1. NbS5Ta (I4mm): PBEsol calculated density 3.069 g/cm3, mean nearest-neighbor separation 2.310 angstrom, length of lattice vector a 6.433 angstrom, c 11.35 angstrom, ⟨d_NN⟩ (S site, 2-fold coordination) 2.329 angstrom
2. CrCl3, sheet: PBE mean nearest-neighbor separation 2.359 angstrom, thickness between the outermost atoms 2.671 angstrom, length of lattice vector a 6.061 angstrom, ⟨d_NN⟩ (Cl site, 2-fold coordination) 2.359 angstrom
3. rock-salt InAs (Fm-3m): PET-OMat-S (machine-learned potential) Debye temperature from elastic constants 192.2 K [experiment: InAs (F-43m): Debye temperature = 248 K]
4. nickel diiodide (NiI2), 2D sheet: LDA E_vac − E_VBM 5.10 eV
5. Ir4GeSi3 (R3): PBE formation enthalpy -0.40 eV per atom
6. GaTaAs2Br2 (Pm), at 1 GPa: PBE+D3(BJ) mean atomic volume 22.3 Å3/atom
7. ordered Cd0.5Zn0.5O (R3m): PBE wavenumber of the lowest-lying optical phonon at the Brillouin zone centre (negative if imaginary) 62.81 cm⁻¹
8. ordered Hf0.25Zr0.75O2 (Amm2): CHGNet 0.3.0+D3(BJ) (machine-learned potential) mean atomic volume 11.3 Å3/atom
9. Pb4AlRuTa2O12 (I4/mmm): optB86b-vdW (remark: doubtful: it includes the strain energy of another functional's geometry) formation enthalpy -2.16 eV per atom
10. cubic perovskite NbO3Sr, [001] axis strained uniaxially by -1%: PET-OMAD-S (machine-learned potential) mean atomic volume 12.9 Å3/atom [experiment: unstrained NbO3Sr (Pnma): volume = 13.07 Å³/atom (diffraction)]
11. ordered SrHf0.5Zr0.5O3 (P4/mmm): r2SCAN (remark: doubtful: it includes the strain energy of another functional's geometry) formation enthalpy -3.66 eV per atom
12. Ga2LiSc2 (P4/mbm), (100)-plane biaxial strain: +1.2%: r2SCAN average DOS within approximately ±0.2 eV of the Fermi level 0.691 states/eV per atom, elastic strain energy 1.966 meV per atom, mean biaxial stress (tension positive) 1.458 GPa